Co3Si (space group No. 225), spin-paired calculation
functional: r²SCAN
formation energy per atom: 0.07 eV per atom

Ra2LuNbO6 (space group No. 225)
functional: r²SCAN
formation energy per atom: -3.34 eV per atom

CsNbF6 (space group No. 166)
functional: GGA-PBE
cell volume per atom: 20.7 Å³/atom
experimental value: CsNbF6 (R-3): volume = 18.22 Å³/atom (diffraction)

Be2SiO4 (space group No. 82)
functional: HSE
magnetic moment per atom: 0.00 μB per atom

CuCrS2 (space group No. 160)
functional: GGA-PBEsol
mass density: 4.87 g/cm³

LaBe2N2 (space group No. 140)
functional: r²SCAN
magnetic moment per atom: 0.00 μB per atom

IrSI (space group No. 216)
functional: r2SCAN+D3
magnetic moment per atom: 0.00 μB per atom

Ca4MnO5 (space group No. 71)
functional: r2SCAN+U
maximum on-site magnetic moment: 4.32 μB
magnetisation μ0M: 0.00 T
energy change from FM to the most stable non-FM ordering: -11 meV per magnetic atom

Ba2Ca3Cu4HgO10 (space group P4/mmm)
functional: r²SCAN
calculated minimum direct band gap: 0.94 eV

K3Cr4F12 (space group No. 148)
functional: r2SCAN+U
magnetic moment per atom: 0.79 μB per atom

Tl3ThF7 (space group Cmcm)
functional: r2SCAN+rVV10
formation energy per atom: -3.11 eV per atom

ordered Hg0.75Zn0.25Cl (space group No. 2)
functional: r2SCAN+D4
cell volume per atom: 26.3 Å³/atom

KPb2Ta3O10 (space group No. 1)
functional: r²SCAN
mass density: 8.09 g/cm³
cohesive energy of the solid: 6.28 eV per atom

Sr2MgF6 (space group No. 164)
functional: HSE
cell volume per atom: 12.7 Å³/atom

PbFCl-type CaHCl
functional: HSE
calculated band gap Eg: 4.97 eV

NbI5 (space group No. 12)
functional: optB86b-vdW
cell volume per atom: 38.5 Å³/atom
experimental value: NbI5 (P-1): volume = 37.95 Å³/atom (diffraction)

NiSeS (space group No. 10)
functional: r²SCAN
mass density: 5.44 g/cm³
cohesive energy of the solid: 3.71 eV per atom
electronic density of states at the Fermi level N(EF): 0.14 per eV per atom

beta-Cu2P2O7 (space group C2/m)
functional: GGA-PBEsol
maximum on-site magnetic moment: 0.59 μB
magnetisation μ0M: 0.00 T
energy change from FM to the most stable non-FM ordering: -46 meV per magnetic atom

KCrSnS4 (space group No. 11)
functional: r2SCAN+rVV10
magnetic moment per atom: 0.00 μB per atom

orthorhombic GeS
functional: r2SCAN+D4
formation energy per atom: -0.28 eV per atom
experimental value: formation enthalpy = -69 kJ/mol, or -0.358 eV/atom (298 K)

Li2SrCdN2 (space group No. 166)
functional: HSE
calculated minimum direct band gap: 1.81 eV

K2GeH6 (space group Fm-3m)
functional: r²SCAN
mass density: 2.15 g/cm³
decomposition energy (negative if stable): 86 meV/atom
cohesive energy of the solid: 2.26 eV per atom

InGaSeS2 (space group No. 36)
functional: G0W0 with spin-orbit coupling
calculated band gap Eg: 2.64 eV

Li4IrO5 (space group No. 87)
functional: GGA-PBE
formation energy per atom: -1.49 eV per atom

B20 RhSn
functional: r²SCAN
cell volume per atom: 17.1 Å³/atom
experimental value: volume = 16.90 Å³/atom (diffraction)

Cr2Ti3Nb2O13 (space group No. 10)
functional: r2SCAN+U
calculated band gap Eg: 1.14 eV

FeIrGe (space group No. 216)
functional: GGA-PBE
mass density: 10.82 g/cm³
decomposition energy (negative if stable): 103 meV/atom
cohesive energy of the solid: 5.44 eV per atom
electronic density of states at the Fermi level N(EF): 0.27 per eV per atom

YPaSe4 (space group P2/c)
functional: r2SCAN+rVV10
mass density: 5.83 g/cm³
decomposition energy (negative if stable): 14 meV/atom
cohesive energy of the solid: 5.44 eV per atom

KNaAl2S4 (space group No. 5)
functional: HSEsol
magnetic moment per atom: 0.00 μB per atom

CeMgF6 (space group Fm-3m), compare: mixture
functional: PBEsol against the same mixture
E(compound) − E(competing-phase mixture) in PBEsol: 13 meV/atom

CoTiAs2O6 (space group No. 86)
functional: r2SCAN+U
maximum on-site magnetic moment: 2.57 μB
magnetisation μ0M: 0.00 T
energy change from FM to the most stable non-FM ordering: -3 meV per magnetic atom

Sc2FePt4Be2B (space group No. 127)
functional: the learned potential PET-OMATPES, at its own relaxed structure and not DFT's
V0 (MLIP-relaxed structure): 12.99 Å³/atom
formation energy from a machine learning potential at its own optimized geometries: -0.649 eV per atom
MLIP energy above competing phases (MLIP-relaxed structures): 292 meV/atom